First-principles data

BaCa3Ge4O12 (#6)
functional: DFT (LDA)
calculated smallest direct gap: 1.347 eV

K4Na2PBi (#187), at the lattice parameters of K4Na2AsBi
functional: DFT-HSE06
calculated smallest direct gap: 0.425 eV

GaAl4N2P3 (#160), biaxial ε∥ = -0.8%, (10-10) plane
functional: DFT-HSE06
calculated smallest direct gap: 0.486 eV

Ge2SnCl7F (Cm)
functional: HLE17
calculated smallest direct gap: 2.160 eV

B5P2AsSb2 (#160)
functional: DFT-HSE06
calculated smallest direct gap: 1.616 eV

Cs2NaSbClF5 (#107), at the lattice parameters of Cs2NaFeClF5
functional: DFT-PBEsol
calculated smallest direct gap: 4.105 eV

InGaAl8As4P6 (#6), biaxial ε∥ = -0.75%, (001) plane
functional: GW (G0W0 from PBEsol)
calculated smallest direct gap: 1.829 eV

Bi2SbGaS6 (#160)
functional: HISS+SOC
calculated smallest direct gap: 0.834 eV

Rb2TeO2F4 (#87), -2.25% strain along the [100] axis, no transverse cell relaxation
functional: DFT-HSE06
calculated smallest direct gap: 5.398 eV
median energy of the optical transitions: 15.03 eV
energy relative to the unstrained cell: 1.010 meV/atom
uniaxial stress, positive in tension: -0.564 GPa

CdAlPTe (#160)
functional: HSE12
calculated smallest direct gap: 1.497 eV
hole mass (harmonic mean over directions): 0.300 m_e

Cs2AuH5 (#107), biaxial ε∥ = -1%, (001) plane
functional: PBEsol+D4
calculated smallest direct gap: 1.191 eV

ordered Cd0.5Zn0.5Te (#33), under uniaxial strain of -3.6% in the [001] direction
functional: BLYP+D3(BJ)
calculated smallest direct gap: 0.960 eV

Ga2STe2 (Imm2), +0.75% biaxial strain in the (100) plane
functional: optB88-vdW
calculated smallest direct gap: 1.443 eV

TlInB2O6 (#148), biaxial ε∥ = -3%, (11-20) plane
functional: MS2
calculated smallest direct gap: 2.597 eV

Cu4ZnHgGe2S2Se6 (#8), biaxial ε∥ = +1.5%, (001) plane
functional: DFT-HSE06
calculated smallest direct gap: 0.757 eV

alpha-cristobalite SiO2 (P41212)
functional: DFT-HSE06
calculated smallest direct gap: 7.397 eV
hole mass (harmonic mean over directions): 1.772 m_e
observed: SiO2 (P42/mnm): optical gap 8.75 eV (single crystal, 290 K, optical absorption threshold)

Ca3SeTe2 (#164), at the lattice parameters of Ca3STe2
functional: M06-SX
calculated smallest direct gap: 3.516 eV
hole mass (harmonic mean over directions): 0.353 m_e

Mg2Hg3S4Se (#119)
functional: PBE0
calculated smallest direct gap: 2.079 eV

Pb7SSe5Te (R3m)
functional: DFT-HSE06
calculated smallest direct gap: 0.866 eV

C5H6N2O5 (#2), biaxial ε∥ = +1.2%, (001) plane
functional: HSE06+D3(BJ)
calculated smallest direct gap: 3.739 eV
hole mass (harmonic mean over directions): 2.065 m_e

calcium metaborate (#66)
functional: DFT (LDA)
calculated smallest direct gap: 5.546 eV

Ga2AlB2N5 (#160), at a pressure of 9 GPa
functional: DFT-HSE06
calculated smallest direct gap: 4.879 eV

C4H12I4N2 (#2), at a pressure of 9 GPa
functional: HSE06+D3
calculated smallest direct gap: 2.429 eV
hole mass (harmonic mean over directions): 1.042 m_e

dibarium titanate (#139)
functional: DD-RSH-CAM
calculated smallest direct gap: 4.661 eV